DFT results

- TaW2MoSi8 in P2/m, No. 10: LDA average volume per atom 13 Å³/atom
- Ti3SnS8 in P-4m2, No. 115, under an applied pressure of 5 GPa: SevenNet-0 (machine-learned potential) average volume per atom 18 Å³/atom
- CaSnTi2O6 in Pmm2, No. 25: MACE-MPA-0 (machine-learned potential) average volume per atom 14 Å³/atom
- HfZrN2 in P-6m2, +1% uniaxial strain along [1-100]: LAK average volume per atom 12 Å³/atom
- ordered ZnS0.5Se0.5 in F-43m, No. 216: GGA-PBE average volume per atom 22 Å³/atom
- NbRu in P-6m2, No. 187: LDA average volume per atom 15 Å³/atom; vs measured: NbRu (P4/mmm): volume 15.21 Å³/atom (diffraction)
- RuCoPtSi6 in I4mm, No. 107: GGA-PBE average volume per atom 15 Å³/atom
- chalcopyrite AgGaTe2: MACE-MPA-0 (machine-learned potential) average volume per atom 32 Å³/atom; vs measured: volume 29.51 Å³/atom (diffraction)
- SnSi2O6 in C2, No. 5: rigid-ion Morse (force field) average volume per atom 15 Å³/atom
- SnPbS4 in I-4: GGA-PBEsol average volume per atom 27 Å³/atom
- Tl3AsSe3 in R3m, No. 160: PET-MAD-S 1.6 (machine-learned potential) average volume per atom 30 Å³/atom; vs measured: volume 28.50 Å³/atom (diffraction)
- InN: GGA-PBE average volume per atom 16 Å³/atom; vs measured: volume 15.39 Å³/atom (diffraction)